Computed values

| crystal | symmetry | system | theory | result | measured |
|---|---|---|---|---|---|
| cubic NiHg | Pm-3m | - | r²SCAN | average volume per atom 15.1 Å³/atom | NiHg (P4/mmm): volume = 13.98 Å³/atom (diffraction) |
| tetragonal RbF<sub>3</sub> | I4/mcm | - | r2SCAN+rVV10 | D<sub>calc</sub> 3.44 g/cm^3; energy above the lowest-energy combination of other phases 18 meV/atom; cohesive energy 2.47 eV atom⁻¹ | - |
| orthorhombic Li<sub>2</sub>MgSnSe<sub>4</sub> | Pmn2<sub>1</sub> | - | r2SCAN+rVV10 | D<sub>calc</sub> 3.87 g/cm^3; energy above the lowest-energy combination of other phases -9 meV/atom; cohesive energy 3.50 eV atom⁻¹ | Li2MgSnSe4 (orthorhombic): density = 3.867 g/cm³ (calculated from X-ray cell) |
| orthorhombic ordered Zn<sub>2</sub>SeI<sub>1.5</sub>Br<sub>0.5</sub> | Pmm2 | - | HSE06+D3 | calculated minimum vertical gap between the valence and conduction bands 2.96 eV; D<sub>calc</sub> 5.14 g/cm^3; energy above the lowest-energy combination of other phases 7 meV/atom | - |
| ThO2 | Fm-3m | - | HSE | calculated minimum vertical gap between the valence and conduction bands 6.23 eV | band gap = 5.4 eV (fluorite (cubic), single crystal, spectroscopic ellipsometry) |
| rhombohedral Al<sub>4</sub>Si<sub>4</sub>C<sub>7</sub> | R-3m | - | r2SCAN+rVV10 with independent particles and HSE06's gap, at 589 nm | birefringence at 589 nm (if below the direct band gap) 0.174; index of refraction at λ = 589 nm (if hν is below the direct bandgap) 2.67 | - |
| orthorhombic GeB<sub>2</sub>O<sub>5</sub> | Pna2<sub>1</sub> | - | r²SCAN | average volume per atom 12.5 Å³/atom | - |
| tetragonal KAgO | I4/mmm | - | r²SCAN | D<sub>calc</sub> 4.11 g/cm^3; cohesive energy 3.07 eV atom⁻¹ | KAgO (tetragonal, I-4): density = 4.01 g/cm³ (directly measured density) |
| tetragonal AuPH<sub>2</sub> | I-42d | - | r2SCAN+rVV10 | calculated band gap 2.84 eV | - |
| hexagonal ThCuSi | P6<sub>3</sub>/mmc | - | r²SCAN | maximum local magnetic moment 0.15 μB; magnetization 0.09 T; unsigned degree of spin polarisation at E<sub>F</sub> 51 %; min(E<sub>non</sub>-FM) − E<sub>FM</sub> 10 meV per magnetic atom | - |
| cubic TbTl<sub>7</sub> | Fm-3m | - | PBEsol, at 300 K with vibrations | V(300 K) from PBEsol including phonons 27.64 Å³/atom | - |
| cubic ZrSeS | F-43m | - | r²SCAN | formation energy from the elements -1.67 eV atom⁻¹ | - |
| hexagonal Ti<sub>2</sub>Pd<sub>3</sub>Pt<sub>3</sub> | P6<sub>3</sub>/mmc | wavelength: 633, thickness: 10 | r²SCAN | second-highest principal plasma energy divided by the highest 1; spectral reflectance at 633 nm 64 %; Q<sub>LSP</sub> (−ε′/ε″) at 633 nm 0.00; CIELAB lightness 85; color coordinate a* -1; b* (yellowness/blueness) 2 | - |
| orthorhombic NbSb | Cmcm | - | r2SCAN+rVV10 | formation energy from the elements -0.12 eV atom⁻¹ | - |
| orthorhombic ScTeCl | Pmmn | - | HSE | calculated band gap 1.12 eV | - |
| orthorhombic Na<sub>3</sub>VOS<sub>3</sub> | Cmc2<sub>1</sub> | - | r2SCAN+rVV10 | D<sub>calc</sub> 2.34 g/cm^3; energy above the lowest-energy combination of other phases -24 meV/atom; cohesive energy 4.12 eV atom⁻¹ | - |
| orthorhombic CaGa<sub>2</sub>Br<sub>5</sub>Cl | P2<sub>1</sub>2<sub>1</sub>2<sub>1</sub> | - | r2SCAN+rVV10 | formation energy from the elements -1.40 eV atom⁻¹ | - |
| NiAs-type MgSe | - | - | HSE | magnetization M 0.00 μB/atom | - |
| trigonal RbZnVO<sub>4</sub> | P31c | - | r²SCAN | D<sub>calc</sub> 3.67 g/cm^3; energy above the lowest-energy combination of other phases -25 meV/atom; cohesive energy 4.92 eV atom⁻¹ | - |
| Hf2Se3S3 | Pm | - | r2SCAN+D4 | formation energy from the elements -1.30 eV atom⁻¹ | - |
| Sr4BiSbO | I4mm | - | r²SCAN | formation energy from the elements -1.77 eV atom⁻¹ | - |
| 2H-MoS<sub>2</sub> | - | - | r2SCAN+rVV10 | formation energy from the elements -0.99 eV atom⁻¹ | formation enthalpy = -275 kJ/mol (298 K) |
| tetragonal CsGaI<sub>4</sub> | I-4 | - | r2SCAN+rVV10 | calculated band gap 2.96 eV | - |
| tetragonal NaYCr<sub>2</sub>O<sub>8</sub> | I-4m2 | - | r²SCAN | magnetization M 0.00 μB/atom | - |